First-principles data

Calculations on tiemannite (HgSe) with DFT (PBEsol) yield a cell volume per atom of 29.0 A^3/atom. As measured, it has a volume of 28.07 Å³/atom (diffraction).